Computed values

According to HSE, Pd8Ag (I4/mmm) has a volume of 15.2 Å³ per atom.

At the HSE level, scheelite ZrGeO4 (+1.5% (001) biaxial strain) shows a calculated smallest direct gap of 5.685 eV.

According to r²SCAN, InGa3Al2P6 (Cm) has a lowest optical phonon at the zone centre (negative if imaginary) of 62.11 cm⁻¹.

At the r²SCAN level, MnRh2Sb (Fm-3m) (on the lattice of MnCo2Sb) shows a lowest optical phonon at the zone centre (negative if imaginary) of 177.1 cm⁻¹.

At the r²SCAN+rVV10 level, ordered Ba0.5Sr0.5CuCrAs2 (C222) (remark: doubtful: it includes the strain energy of another functional's geometry) shows an energy of formation of -0.70 eV per atom.

According to HSE, MgNi2Ga (P4/mmm) has a density of states within about 0.2 eV of the Fermi level of 0.369 states/eV per atom, a mean Fermi velocity of 6.494 10⁵ m/s, a shear modulus (Hill average) of 39.14 GPa, a Young's modulus (Hill average) of 105.7 GPa, an elastic constant C11 of 138.0 GPa and an elastic constant C12 of 111.1 GPa.

At the GGA-PBEsol level, Zr2AgIn (Cmmm) shows a volume of 20.1 Å³ per atom.

According to r²SCAN, Ir2Al3 (I4/mmm) has a density of states within about 0.2 eV of the Fermi level of 0.543 states/eV per atom, a Drude plasma energy (mean over directions) of 4.627 eV, a Drude plasma energy (in the basal plane) of 5.454 eV, a Drude plasma energy (along c) of 2.173 eV, a resistivity times mean free path, ρλ (mean over directions) of 11.04 10⁻¹⁶ Ω m² and a resistivity times mean free path, ρλ (in the basal plane) of 7.970 10⁻¹⁶ Ω m².

According to WC, BaLaPd2 (P4/mmm) has an energy of formation of -0.68 eV per atom.

According to GGA-PBEsol, Lu3AgO6 (P-1) has an elastic Debye temperature of 388.6 K.

According to GGA-PBEsol, tetragonal SrTiO3 (I4/mcm) has a calculated smallest direct gap of 1.977 eV. When it is measured, the band gap is 3.26 eV (perovskite, single crystal, 3 K, optical absorption).

At the GGA-PBEsol level, Cr5Pb (Cmmm) (remark: doubtful; without LO-TO splitting) shows a top optical phonon of 334 cm⁻¹.

According to PET-OMAD-S (machine-learned potential), alpha-Sn has a volume of 34.8 Å³ per atom. In experiments on Sn (Fd-3m), the volume is 34.19 Å³/atom (diffraction).

According to GGA-PBEsol, WCrSi2C4 (P3m1) has a density of states within about 0.2 eV of the Fermi level of 0.411 states/eV per atom, a spin polarisation near the Fermi level of 11.04 %, a shear modulus (Hill average) of 96.93 GPa, a Young's modulus (Hill average) of 253.2 GPa, an elastic constant C11 of 377.5 GPa and an elastic constant C12 of 108.4 GPa.

At the MACE-MPA-0 (machine-learned potential) level, RuCuGaAl (F-43m) shows a bulk modulus of 174 GPa.

According to MACE-MPA-0+D3(BJ) (machine-learned potential), ordered RhAsSe0.25S0.75 (Cm) has a volume of 17.1 Å³ per atom.